Computed values

With SevenNet-0 (machine-learned potential), we obtain for Ca2 H6 Pb1 in P-3m1 (remark: without LO-TO splitting) a highest zone-center phonon of 979 cm-1.
With PET-OMat-S (machine-learned potential), we obtain for Sc5In2N7 in I4/mmm (remark: without LO-TO splitting) a highest zone-center phonon of 611 cm-1.
With PET-OMAD-S (machine-learned potential), we obtain for GaAl2Sb2As in P3m1 (+3% biaxial strain in the (10-10) plane) (remark: without LO-TO splitting) a highest zone-center phonon of 323 cm-1.
Experimentally, Sn (diamond cubic (alpha-Sn), Fd-3m) has a highest zone-centre phonon of 198 cm⁻¹ (film, 300 K, Raman spectroscopy). Calculations on α-Sn in Fd-3m with DFT (PBE) (remark: without LO-TO splitting) yield a highest zone-center phonon of 176 cm-1.